Computed values

Ba2Ca2IBr7 [Cm], fixed Sr2Ca2IBr7 cell by HSE06+D3(BJ) → calculated minimum direct band gap 4.679 eV
SrAsPN4 [Cc], fixed CaAsPN4 cell by r²SCAN50+SOC → calculated minimum direct band gap 8.173 eV
scheelite-type zirconium germanate, P = 10 GPa by LAK → calculated minimum direct band gap 5.149 eV
cesium silver bismuth chloride double perovskite [Fm-3m], (001) plane strained biaxially by -0.8% by PBE0 → calculated minimum direct band gap 4.530 eV
InO [I4/mmm] by HSE06 hybrid DFT → calculated minimum direct band gap 1.625 eV
Ga2PAs [P3m1] by PBE0-1/3 → calculated minimum direct band gap 2.765 eV; vs lab value: GaP0.5As0.5 (alloy, F-43m): smallest direct gap 2.04 eV (polycrystal, 1e+17 carriers per cm³, 300 K, electroreflectance)
AgMg2AlS4 [I-42m] by HSE06 hybrid DFT → calculated minimum direct band gap 3.758 eV, hole conductivity effective mass (directional harmonic mean) 1.642 mₑ
polar orthorhombic hafnium oxide [Pca21], P = 10 GPa by DSH → calculated minimum direct band gap 7.227 eV; vs lab value: HfO2 (monoclinic, P21/c) at ambient pressure: smallest direct gap 5.61 eV (powder, 300 K, diffuse reflectance)
AlPS3Se [P1], (001) plane strained biaxially by -0.8% by HSE06 hybrid DFT → calculated minimum direct band gap 3.242 eV
C2H2O4 [P21/c], at 2 GPa by GW (G0W0@HSE06) → calculated minimum direct band gap 7.388 eV
Mg2SiO4 [Fd-3m], +3% biaxial strain in the (110) plane by DFT (PBEsol) → calculated minimum direct band gap 4.306 eV; vs lab value: unstrained Mg2SiO4 (forsterite, Pnma): band gap 8.7 eV (300 K, normal-incidence specular reflectance)
RbKLi2Se2 [P4mm], (110) plane strained biaxially by +1.5% by DD-RSH-CAM → calculated minimum direct band gap 4.288 eV
Ge3Si [P3m1] by N12-SX → calculated minimum direct band gap 0.778 eV
VFe4AlSi2 [R-3m], (10-10) plane strained biaxially by -1.5% by r²SCAN+rVV10 → calculated minimum direct band gap 0.672 eV
FrAg4Br5 [Immm], fixed FrK4Br5 cell by PBEsol0 → calculated minimum direct band gap 2.280 eV
BAl4As5 [I-4] by DFT (PBEsol) → calculated minimum direct band gap 1.668 eV
CdAs2O6 [P-31m] by QSGW → calculated minimum direct band gap 6.137 eV
AlN [P42/mnm] by r2SCAN meta-GGA → calculated minimum direct band gap 4.537 eV; vs lab value: AlN (F-43m): smallest direct gap 5.93 eV (film, spectroscopic ellipsometry)
CdI2-type hafnium disulfide by TASK → calculated minimum direct band gap 2.824 eV
strontium pyroantimonate [Imma] by optB86b-vdW → calculated minimum direct band gap 2.013 eV
CuAl2SbSe2 [I-4m2] by PBEsol+D3(BJ) (remark: doubtful: the gap is so narrow that the bands may be crossed or inverted) → calculated minimum direct band gap 0.113 eV
Al5P2AsSb2 [I-4m2] by HSE06 hybrid DFT → calculated minimum direct band gap 1.412 eV
Hg6SSe5 [P3m1], on the lattice of Cd6SSe5 by HISS → calculated minimum direct band gap 0.264 eV
ScAl4P5 [I-4] by B1WC → calculated minimum direct band gap 2.708 eV
PdPbF6 [R-3m] by evGW0@PBEsol → calculated minimum direct band gap 4.760 eV
RbLiZnSe2 [I-4m2] by SCAN0 → calculated minimum direct band gap 3.898 eV
SiGe2S6 [Fdd2] by RS-DDH → calculated minimum direct band gap 4.098 eV
Ca4Sc6O13 [I-43m] by HSE06 hybrid DFT → calculated minimum direct band gap 5.181 eV
MgCd3S4 [P-43m], -2.4% biaxial strain in the (001) plane by HSE06 hybrid DFT → calculated minimum direct band gap 2.625 eV, strain-induced change in total energy 4.900 meV/atom, mean biaxial stress (tension positive) -1.347 GPa
8H-SiC [P63mc], +1% biaxial strain in the (0001) plane, other dimensions held by GLLB-SC → calculated minimum direct band gap 4.095 eV; vs lab value: unstrained SiC (3C, F-43m): smallest direct gap 6.0 eV (298 K)
Cd4Hg2STe5 [P3m1] by M08-HX → calculated minimum direct band gap 2.474 eV
RbScS2 [P63/mmc] by HSE06 hybrid DFT → calculated minimum direct band gap 3.747 eV